Simulation summary

rhombohedral Ga4N3As in R3m / GGA-PBE / V/N 15 Å³/atom
orthorhombic MoRu3 in Pmmm / GGA-PBEsol / V/N 14 Å³/atom
PdZnAl in F-43m / MACE-MPA-0 (machine-learned potential) / V/N 18 Å³/atom
tetragonal V2LaKO6 in P4/mmm / MACE-MPA-0 (machine-learned potential) / V/N 12 Å³/atom
elpasolite AlNaRb2F6 in Fm-3m / GGA-PBEsol / V/N 14 Å³/atom
orthorhombic Zr3HfS8 in Pmmm / GGA-PBE / V/N 20 Å³/atom
Li5GeP3 in C2/c / PET-OMat-S (machine-learned potential) / V/N 17 Å³/atom
In3AsSb2 in I-4m2 / r²SCAN / V/N 33 Å³/atom
tetragonal CdK2SiSe4 in I-4, +0.5% [110] uniaxial strain / PET-OMAD-S (machine-learned potential) / V/N 29 Å³/atom
orthorhombic Al4PSb3 in Pmm2, (001)-plane biaxial strain: +1% / PET-OMat-S (machine-learned potential) / V/N 28 Å³/atom
ZrCoBi in F-43m / PET-OMAD-S (machine-learned potential) / V/N 19 Å³/atom
orthorhombic Hf2SrBaO6 in Imm2, at a pressure of 10 GPa / vdW-DF-C09 / V/N 13 Å³/atom
tetragonal NbScC2 in P4/mmm / r²SCAN / V/N 12 Å³/atom
antifluorite dilithium sulfide in Fm-3m / r²SCAN / V/N 15 Å³/atom [measured: volume = 15.62 Å³/atom (diffraction)]
trigonal Ga2CS in P3m1, (10-10)-plane biaxial strain: +1.2% / GGA-PBEsol (remark: doubtful) / V/N 17 Å³/atom
Sc2S2Se in I-4m2 / LDA / V/N 23 Å³/atom
hexagonal CdS (cadmium monosulfide) in P63mc / LDA / V/N 24 Å³/atom [measured: CdS (F-43m): volume = 24.81 Å³/atom (diffraction)]
tetragonal FeN (iron mononitride) in I4/mmm / GGA-PBEsol / V/N 8 Å³/atom [measured: FeN (F-43m): volume = 9.99 Å³/atom (diffraction)]
Sr2BiNbO6 in I4/m / GGA-PBEsol / V/N 15 Å³/atom
orthorhombic SnGeTe2 in Pmn21, at a pressure of 2 GPa / rev-vdW-DF2 / V/N 28 Å³/atom
orthorhombic NiZrGe2 in Pmn21 / rSCAN / V/N 16 Å³/atom
trigonal Sn6Cu5Co in P-3m1, -1% [1-100] uniaxial strain / PET-OMat-S (machine-learned potential) / V/N 19 Å³/atom
TiN (titanium(III) nitride) / SevenNet-l3i5 (machine-learned potential) / V/N 10 Å³/atom [measured: volume = 9.49 Å³/atom (diffraction)]
InGaAsSb in Pmm2, -0.75% uniaxial strain along [010] / GGA-PBEsol / V/N 28 Å³/atom
monoclinic NiCoMn2 in P2/m, (001)-plane biaxial strain: -2.4% / MEAM (force field) / V/N 11 Å³/atom
triclinic InAlSiGeO7 in P1 / MACE-MPA-0 (machine-learned potential) / V/N 11 Å³/atom
trigonal HgCd3Te4 in P3m1, (0001)-plane biaxial strain: +0.5% / PET-OMAD-S+D3(BJ) (machine-learned potential) / V/N 33 Å³/atom
HfSnO4 in R-3m, at 5 GPa / vdW-DF-cx / V/N 11 Å³/atom
orthorhombic SnNbHfO6 in Imm2 / MACE-MPA-0 (machine-learned potential) / V/N 11 Å³/atom
orthorhombic FeMoWB2 in Cmmm / SevenNet-l3i5 (machine-learned potential) / V/N 11 Å³/atom
trigonal Sn2CuNi in P3m1 / MACE-MPA-0 (machine-learned potential) / V/N 18 Å³/atom
rhombohedral GaBNP in R3m / r2SCAN+D3(BJ) / V/N 12 Å³/atom